Formula	Symmetry	System	experimental value	Method	Result
TaMo$_3$S$_7$Te	P3m1	point defect Ta$_\text{i}$ (q = 0), 36-atom cell, chemical potentials of the pure elements	-	r²SCAN+rVV10	defect formation energy 1.6 eV
BaCaZnAs$_2$ (barium calcium zinc arsenide)	Cmc2$_1$	-	-	PBEsol	effective mass of electrons 0.28 m_e
Th2Pb2IBr11	P1	-	-	r2SCAN	average bond length from Br to its 2 closest atoms 2.947 angstrom
HfTiAl2	P4/mmm	-	-	vdW-DF-cx	DOS near E$_F$ (about ±0.4 eV) 0.805 states/eV per atom
CoSeS	P3m1	-	-	r²SCAN+rVV10	average volume per atom 16 Å³ per atom
Ag$_2$Zn$_2$AlGaSe$_6$	P1	-	-	r2SCAN	ΔH$_f$ -0.7 eV atom⁻¹
Ta$_2$WO$_6$ (tantalum tungsten oxide)	P4$_2$/mnm	(001) face, thickness t = 16.9 Å	-	HSE06	DOS near E$_F$ (about ±0.2 eV) 0.233 states/eV per atom
HfGe3O8	C2/m	-	-	B1WC	calculated largest energy gap near the Fermi level 3.645 eV; calculated energy gap between occupied and unoccupied states 3.645 eV
ordered Hf$_{2.5}$Ti$_{1.5}$Ru	P1	-	-	PET-MAD-S 1.6 (machine-learned potential)	bulk modulus B 119 GPa
intermetallic BaPtZn	P6$_3$/mmc	-	-	PET-OMat-S (machine-learned potential)	bulk modulus B 50 GPa
rutile GeO$_2$	P4$_2$/mnm	point defect Na$_\text{Ge}$, site fraction 1/16	-	SevenNet-0 (machine-learned potential)	energy of substitution 7.3 eV
VO (vanadium oxide)	P4/nmm	(100) face, thickness t = 9.8 Å	-	LDA	DOS near E$_F$ (about ±0.2 eV) 0.471 states/eV per atom
LaYPd5Ga2	P4/mmm	neutral La-on-Y antisite, 36-atom cell, from the pure elements	-	r2SCAN	defect formation energy 0.0 eV
Ti$_6$InSb$_2$ (titanium indium antimonide)	P$\bar{6}$2m	-	-	PBEsol	DOS near E$_F$ (about ±0.2 eV) 0.576 states/eV per atom
fluorite-type PtSn$_2$	Fm$\bar{3}$m	-	volume 22.19 Å³/atom (diffraction)	PBEsol	average volume per atom 22 Å³ per atom
intermetallic Pt$_9$In$_2$Bi	P4/mmm	-	-	HISS	DOS near E$_F$ (about ±0.4 eV) 0.355 states/eV per atom